CaMgAsCl (R-3m) by DFT (r2SCAN) (remark: doubtful: it includes the strain energy of another functional's geometry) -> formation enthalpy -1.71 eV/atom
fluorite-type PtSn2, +1% biaxial strain parallel to (111) by PET-OMAD-S (machine-learned potential) (remark: without LO-TO splitting) -> highest Γ-point phonon frequency 144 cm-1
BaMgHfSe4 (P4/nbm) by PET-OMAD-S+D3(BJ) (machine-learned potential) -> bulk elastic modulus 28 GPa
SnSi3O8 (Cmmm), lattice fixed to that of GeSi3O8 by GW (G₀W₀@r2SCAN) -> calculated VBM–CBM gap 7.66 eV
fluorite-type SrCl2 by TASK -> calculated VBM–CBM gap 7.84 eV; vs observed: band gap 7.5 eV (Cl K and L2)
RhCu3 (Cmmm) by hybrid DFT (HSE06) (remark: doubtful: it includes the strain energy of another functional's geometry) -> formation enthalpy 0.03 eV/atom
Hf2N2S (P-3m1), at 2 GPa by DFT (LDA) -> calculated Eg^dir 1.850 eV
chalcopyrite MgSiP2 (I-42d), on the lattice of CdSiP2 by hybrid DFT (HSE06) -> calculated Eg^dir 2.206 eV; vs observed: unstrained MgSiP2 (I-42d): band gap 2.2 eV
Ba4GeS5 (I4) by hybrid DFT (HSE06) -> calculated Eg^dir 3.004 eV
LaCo3B2 (P6/mmm) by DFT (r2SCAN) -> atomic volume 11.3 Å³ per atom
SiGeN2O (P1), +1.5% biaxial strain in the (001) plane, other dimensions held by DFT (LDA) -> calculated Eg^dir 3.502 eV
Mo2Ag2Cu (I4mm), uniaxially strained by +0.8% along [001] by HISS -> calculated VBM–CBM gap 0.00 eV
AuCu4Sb (F-43m) by PET-OMat-S (machine-learned potential) -> bulk elastic modulus 118 GPa
Ga3AlAsSb3 (Pmm2), +1.2% biaxial strain in the (100) plane by DFT (r2SCAN) -> lattice constant a 4.236 angstrom, b-axis lattice constant 8.635 angstrom, unit-cell parameter c 6.078 angstrom, density 5.051 g/cm3, mean nearest-neighbour distance 2.579 angstrom, shortest Ga–neighbor distance in the first coordination shell 2.510 angstrom
Ba2CrSbO6 (Fm-3m) by DFT (r2SCAN) -> magnetization M 0.30 μ_B/atom
CaCu2SeS (C2/m) by PET-MAD-S 1.6 (machine-learned potential) -> bulk elastic modulus 72 GPa
Ba8Sb3P (Amm2) by DFT (r2SCAN) -> formation enthalpy -1.04 eV/atom
SrHfO3 (R-3c) by MACE-MPA-0+D3(BJ) (machine-learned potential) -> atomic volume 13.7 Å³ per atom
TaPtGa (F-43m) by DFT (r2SCAN) -> lattice constant a 6.020 angstrom, density 13.57 g/cm3, mean nearest-neighbour distance 2.607 angstrom, shortest Pt–neighbor distance in the first coordination shell 2.607 angstrom, maximum first-shell Pt–neighbour separation r_max 2.607 angstrom
Pd2Si (P-62m) by MS1 -> electronic density of states near the Fermi level (within about 0.2 eV) 0.189 states/eV per atom
Sc2Si (P6_3/mmc) by HSE12+SOC -> atomic volume 18.9 Å³ per atom
VFe4Pd (F-43m), on the lattice of NbFe4Pd by OFR2 (remark: doubtful) -> electronic density of states near the Fermi level (within about 0.2 eV) 0.947 states/eV per atom, spin polarization P close to the Fermi level -19.41 %, largest single-site spin moment (m_max) 2.100 μ_B
NaRbBi2Se4 (C2) by DFT (r2SCAN) -> density 5.308 g/cm3, mean nearest-neighbour distance 2.833 angstrom, lattice constant a 8.976 angstrom, b-axis lattice constant 9.336 angstrom, unit-cell parameter c 7.457 angstrom, conventional-cell β 122.5 degrees
SrCaZnAs2 (Cmc2_1) by r2SCAN+D3(BJ)-ATM -> atomic volume 24.6 Å³ per atom
SnNI (P4/nmm), lattice fixed to that of CeNI by rVV10 (remark: without LO-TO splitting) -> highest Γ-point phonon frequency 546 cm-1
SrH2PbO2BrCl (Cm), +3% [100] uniaxial strain, lateral dimensions fixed by DFT (r2SCAN) -> total energy per atom referenced to zero strain 2.442 meV per atom, uniaxial stress (tension positive) 1.316 GPa
galena (PbS), uniaxially strained by +1% along [110] by DFT (LDA) -> calculated Eg^dir 0.294 eV; vs observed: unstrained PbS (rocksalt, Fm-3m): smallest direct gap 0.41 eV (300 K)
Hg5S4Se (Cm) by WC (remark: doubtful: it includes the strain energy of another functional's geometry) -> formation enthalpy -0.27 eV/atom
Sc3RuLi2 (P4/mmm) by r2SCAN+rVV10 -> atomic volume 20.5 Å³ per atom
In2Ga2P3As (Cmm2), on the lattice of In2Ga2P3Sb by DFT (PBEsol) -> calculated VBM–CBM gap 0.22 eV
Ra2Zn4AsP3 (Amm2) by DFT (r2SCAN) (remark: doubtful: the gap is so narrow that the bands may be inverted) -> average electron effective mass 0.26 m_e
Sc2Cu2C (R-3m) by r2SCAN+D3(BJ)+SOC -> electronic density of states near the Fermi level (within about 0.2 eV) 0.358 states/eV per atom